Calculated properties

Al4GaY2Si (Amm2) by r2SCAN+SOC → density of states within about 0.2 eV of the Fermi level 0.221 states/eV per atom
Pb2VO4 (I4/mmm), on the lattice of Ba2VO4 by optB86b-vdW → density of states within about 0.2 eV of the Fermi level 0.451 states/eV per atom, spin polarisation near the Fermi level 86.60 %, largest spin moment on one atom 0.837 μB
Ge3S2Te4 (P3m1), under biaxial strain of -0.5% in the (0001) plane by rev-vdW-DF2 → density of states within about 0.2 eV of the Fermi level 0.730 states/eV per atom, energy relative to the unstrained cell 0.441 meV/atom, mean in-plane stress, positive in tension -0.538 GPa
Sn6AuPd (R-3) by optPBE-vdW → density of states within about 0.2 eV of the Fermi level 0.447 states/eV per atom
CoCuYP2 (I-4m2) by DFT (PBEsol) → density of states within about 0.2 eV of the Fermi level 0.327 states/eV per atom
Ag6SrAs2 (P4/mmm) by TPSS → density of states within about 0.2 eV of the Fermi level 0.342 states/eV per atom
antiperovskite InLa3O (Pm-3m) by PBEsol+SOC → density of states within about 0.2 eV of the Fermi level 0.606 states/eV per atom
HgCu2GeSeTe3 (Cm) by WC → density of states within about 0.2 eV of the Fermi level 0.064 states/eV per atom
CoGdGe3 (I4mm) by PBEsol+SOC → density of states within about 0.2 eV of the Fermi level 0.413 states/eV per atom, largest spin moment on one atom 6.684 μB, largest orbital moment on one atom, in size 0.106 μB
AlCuPt2 (P2/m) by HSE03 → density of states within about 0.2 eV of the Fermi level 0.359 states/eV per atom, mean Fermi velocity 6.770 10⁵ m/s
zinc-blende CoN, (110) in-plane biaxial strain of +2%, no out-of-plane cell relaxation by DFT (PBEsol) → density of states within about 0.2 eV of the Fermi level 0.750 states/eV per atom, mean Fermi velocity 4.828 10⁵ m/s, energy relative to the unstrained cell 12.09 meV/atom, mean in-plane stress, positive in tension 10.92 GPa
HgPb2SeTe2 (I4/mmm) by AM05+U+SOC → density of states within about 0.2 eV of the Fermi level 0.212 states/eV per atom
Ir7Cr (Fm-3m), under biaxial strain of +3% in the (111) plane by HSE06 hybrid DFT → density of states within about 0.2 eV of the Fermi level 0.723 states/eV per atom, spin polarisation near the Fermi level 3.62 %, largest spin moment on one atom 3.203 μB, energy relative to the unstrained cell 55.36 meV/atom, mean in-plane stress, positive in tension 19.56 GPa
NpSb (P4/mmm) by r2SCAN meta-GGA (remark: doubtful: it relaxed to a cell whose proportions differ from the given one's by over 8%) → density of states within about 0.2 eV of the Fermi level 0.835 states/eV per atom, mean Fermi velocity 3.355 10⁵ m/s, spin polarisation near the Fermi level 69.36 %, largest spin moment on one atom 4.027 μB [experiment: NpSb (Fm-3m): ordered moment 2.5 μB (polycrystal, for Np)]
Y3Co2Pb3 (C2/m) by r2SCAN meta-GGA → density of states within about 0.2 eV of the Fermi level 0.639 states/eV per atom
Ga2Co2Ca (I4/mmm), at the lattice parameters of CaCo2Si2 by DFT (PBEsol) → density of states within about 0.2 eV of the Fermi level 0.691 states/eV per atom